First-principles data

## Hf2PtNiSi4 (Pm, #6)
revTPSS results
remark: doubtful: it includes the strain energy of another functional's geometry
formation energy: -0.70 eV per atom

## SrPbSn2O6 (I-42m, #121), (100) biaxial strain, ε = -1.5%
HSE results
onset of strong absorption (10 per μm): 4.918 eV
reflectance at 589 nm: 12.16 %
refractive index at 589 nm: 2.071
extinction coefficient at 589 nm: 0.000
refractive index at 193 nm: 2.501
extinction coefficient at 193 nm: 0.785

## La8P2Te4SeS (C2/m)
optB88-vdW results
density of states within about 0.4 eV of the Fermi level: 0.415 states/eV per atom

## C26H16O2 (P21/c, #14), at 1.5 GPa
HSE06+D3 results
lattice constant a: 17.20 Å
lattice constant b: 7.091 Å
lattice constant c: 6.502 Å
density: 1.527 g/cm³
mean distance to the nearest neighbour: 1.162 Å
shortest distance from H to its first shell of neighbours: 1.076 Å
measured: C26H16O2 (P21/c): a = 17.914, b = 7.661, c = 6.658 Å (single crystal, 296 K, single-crystal X-ray diffraction, on the paper's own axes)